Calculated properties

crystal & space group & system & theory & remark & result & lab value \\
\hline
NaInTe2 & Ibam & - & HSE06 & - & computed minimum direct energy gap 1.72 eV; mass per unit volume 5.08 g cm⁻³ & - \\
Li2PbI4 & Cmmm & - & HSE06 & - & computed energy band gap 3.5 eV & - \\
NaTl-type NaIn & - & - & r2SCAN & - & cell volume per atom 25 Å3/atom & volume 24.63 Å³/atom (diffraction) \\
ScNiSi & Pnma & - & r2SCAN+rVV10 & - & cell volume per atom 15 Å3/atom & volume 14.81 Å³/atom (diffraction) \\
Mo2O5 & I-4 & (110) slab & r2SCAN & - & surface energy σ 0.8 J/m2 & - \\
SrPt2As2 & P21/c & (10-2) slab & r2SCAN+rVV10 & - & work function Φ 4.5 eV & - \\
Sr2CdWO6 & P21/c & - & r2SCAN & - & self-trapped electron level depth 1.48 eV; energy gain on self-trapping of an excess electron 0.54 eV & - \\
Zn2Ge2SbAs3 & C2 & - & the study of doping limits (r2SCAN+rVV10, against HSE06's band edges) & - & depth of the n-type pinning level below the bottom of the conduction band 0.21 eV; p-type pinning energy relative to the VBM -0.41 eV; minimum of the electron and hole doping limits -0.41 eV & - \\
CuCrAs2S6 & P-31c & - & r2SCAN+rVV10 & - & bulk elastic modulus 37 GPa & - \\
UCoAs2 & P4/nmm & - & r2SCAN & the magnetic order is undecided & largest atomic magnetic moment 2.00 μB; magnetisation μ_0M 0.09 T; magnitude of the spin polarization at the Fermi level 49 %; energy by which FM order is favored over the best competing order -82 meV per magnetic atom & saturation moment per atom 0.45 μB \\
Y3Pd4Al7 & C2/m & (112) slab & r2SCAN+rVV10 & - & surface energy σ 1.5 J/m2 & - \\
Zr3Cu4Ge2 & P-62m & (11-20) slab & the study of adsorption in HSE06 (starting from r2SCAN's structures) & - & ΔE_H* (HSE06) -1.10 eV; ΔE_ads(OH) at the HSE06 level -2.293 eV; HSE06 adsorption energy difference E_ads(H) − E_ads(OH) 1.20 eV & - \\
CaGeSe2 & R-3m & - & r2SCAN+rVV10 & - & mass per unit volume 4.64 g cm⁻³; formation energy with respect to competing phases 110 meV/atom; E_coh per atom 4.10 eV per atom & - \\
Lu2Te4O11 & C2/c & - & HSE06 & - & static k value 22 & - \\
Ba2ZnSb2 & Ibam & - & HSE06 with spin-orbit coupling where it matters, averaged at 300 K, over all directions & - & average effective mass of holes with the HSE06 hybrid functional 0.47 m₀ & - \\
Ba8CdNi7F32 & P1 & - & r2SCAN+U & - & G-modulus 28 GPa; E-modulus 73 GPa & - \\
Co23B6 & Fm-3m & - & r2SCAN & - & G-modulus 87 GPa; E-modulus 233 GPa & - \\
LiGeBO4 & I-4 & - & derived from HSE06, and from the study of self-trapping (r2SCAN, with the carrier's self-interaction removed), with any spin-orbit correction & - & computed energy gap, corrected for any spin-orbit coupling, minus the depth of the self-trapped hole (STH) state measured from the VBM 4.29 eV & - \\
BaGa2Si2O8 & C2/c & Ag in an interstitial position (Ag_i) & r2SCAN & - & single-atom silver binding energy in the host -3.39 eV; ΔM_tot of the cell on adding one Ag atom 0.00 μB & - \\
Ti5Nb2Mo5 & C2/m & (010) slab & r2SCAN & - & surface energy σ 2.4 J/m2 & - \\
Ti2Se & P4/nmm & treated as non-magnetic & r2SCAN+rVV10 & - & cell volume per atom 18 Å3/atom & Ti2Se (Pnnm): volume 16.46 Å³/atom (diffraction) \\
CuAl3P2Se2 & P-4m2 & - & HSE06 & - & computed minimum direct energy gap 1.90 eV & - \\
HfTaRe & P4/nmm & (001) slab & r2SCAN & - & surface energy σ 1.5 J/m2 & - \\
NiAs-type TiSb & P63/mmc & (10-10) surface & PBEsol & - & work function Φ 4.5 eV & - \\